tetragonal LaZnPO (space group #129) by DD-r2SCANH with spin-orbit coupling -> excess of the least direct gap over the band gap by DD-r2SCANH 0.00 eV
LiSr4B3N6 (space group Im-3m) by MPB, on r2SCAN+rVV10 with the gap of HSE06 -> shortest wavelength at which a waveguide's dispersion is anomalous 700 nm
hexagonal MgAg6Sn (space group #187) by r2SCAN+rVV10 -> density 9.18 g/cm³, energy above competing phases 21 meV/atom, cohesive energy 3.06 eV/atom, states at Fermi level 0.32 per eV per atom
tetragonal Mg2Cd3TeS4 (space group #119) by phonons at Γ and the response to a field (r2SCAN+rVV10) -> static permittivity, as AMSET was given it 8.3, polar phonon's effective energy 35 meV
PbBrF (space group P4/nmm) by DFT (r2SCAN) -> shear modulus 17 GPa, Young's modulus 45 GPa
monoclinic Y2VO5 (space group #15) by r2SCAN+U with independent particles and r2SCAN+U's gap, at long wavelengths -> long-wave birefringence by independent particles 0.088, long-wave refractive index by independent particles 2.06
rhombohedral Sn4As3 (space group #166) by r2SCAN+rVV10 -> volume 24.9 Å³ per atom [measured: volume = 24.76 Å³/atom (diffraction)]
ScPt5Al2 (space group I4/mmm) by DFT (r2SCAN) -> root-mean-square Fermi velocity 7.66 10⁵ m/s, plasma frequency along a 3.93 eV, plasma frequency along b 3.93 eV, plasma frequency along c 4.76 eV
monoclinic Ga2C4As2N2H16S7 (space group #15) by hybrid DFT (HSE06) -> theoretical least direct gap 3.80 eV
Na2Te (space group Fm-3m) by DFT (r2SCAN) -> density 2.99 g/cm³, energy above competing phases -217 meV/atom, cohesive energy 2.60 eV/atom [measured: density = 2.9 g/cm³, cohesive energy = 2.52 eV per atom (heats of formation)]
orthorhombic Ba2MnTiO5 (space group #46), start: HSE06 by spin-polarised G₀W₀@HSE06 -> margin from the conduction edge up to the lowest empty d level by G0W0 from HSE06 0.19 eV
orthorhombic Er2Cu2Pb (space group #65) by DFT (r2SCAN) -> shear modulus 34 GPa, Young's modulus 89 GPa
monoclinic La3Ge2Cl (space group #12), temperature: 300 by DFT (r2SCAN) -> share of the heat-carrying phonons' scattering that is by four-phonon collisions at 300 K by the Boltzmann equation in r2SCAN 10.6 %, free path beyond which half of the heat is carried at 300 K by the Boltzmann equation in r2SCAN 25.3 nm
Ta2Be3Zn (space group R-3m), (01-15) surface by r2SCAN+rVV10 -> surface energy 2.88 J/m²
Ag2CdGeTe4 (space group I-42m), temperature: 300 by DFT (r2SCAN) (remark: without scattering by electrons) -> lattice thermal conductivity in its best direction at 300 K by the Boltzmann equation in r2SCAN 1.15 W/(m K), mean lattice thermal conductivity with one isotope of each element at 300 K by the Boltzmann equation in r2SCAN 1.09 W/(m K), lattice thermal conductivity along a at 300 K by the Boltzmann equation in r2SCAN 1.15 W/(m K), lattice thermal conductivity along b at 300 K by the Boltzmann equation in r2SCAN 1.15 W/(m K), lattice thermal conductivity along c at 300 K by the Boltzmann equation in r2SCAN 0.95 W/(m K)
Bi4MgO9 (space group P2/c), (111) surface by DFT (r2SCAN) -> surface energy 0.56 J/m²
RbNb2PSe10 (space group Pc) by HSEsol -> electronic permittivity 6.15, lowest optical vibration at Γ 19 cm⁻¹, highest vibration at Γ, with the longitudinal shift 500 cm⁻¹
CuZnW2O8 (space group P1) by r2SCAN+U -> volume 11.0 Å³ per atom
monoclinic K2Sb3Te6 (space group #12) by G₀W₀@r2SCAN -> narrowing of the bands at the Fermi level by G0W0 from r2SCAN -2 %, occupied bandwidth by G0W0 from r2SCAN 4.74 eV, quasiparticle weight Z at the Fermi level by G0W0 from r2SCAN 0.679
CaO by r2SCAN+U+rVV10 -> density 3.41 g/cm³, energy above competing phases -976 meV/atom [measured: density = 3.3453 g/cm³ (rock salt, 299 K, X-ray density)]
La2Sn2O7 pyrochlore, temperature: 300 by hybrid DFT (HSE06) -> lattice thermal conductivity in its best direction at 300 K by the Boltzmann equation in HSE06 6.47 W/(m K), mean lattice thermal conductivity with one isotope of each element at 300 K by the Boltzmann equation in HSE06 6.49 W/(m K), share of the heat-carrying phonons' scattering that is by four-phonon collisions at 300 K by the Boltzmann equation in HSE06 7.3 %, free path beyond which half of the heat is carried at 300 K by the Boltzmann equation in HSE06 115.4 nm, lattice thermal conductivity along a at 300 K by the Boltzmann equation in HSE06 6.47 W/(m K), lattice thermal conductivity along b at 300 K by the Boltzmann equation in HSE06 6.47 W/(m K)
cubic Mn12Os17 (space group #217) by r2SCAN+DMFT at 600 K with a fixed double counting, paramagnetic, with an assumed rate for phonons -> resistivity at 600 K by DMFT 60 μΩ cm, Seebeck coefficient at 600 K by DMFT -8.1 μV/K
LiPd4Bi (space group C2/m) by DFT (r2SCAN) -> net magnetic moment 0.00 μB per atom
monoclinic ZrTiS6 (space group #6) by r2SCAN+rVV10 -> formation energy -1.28 eV per atom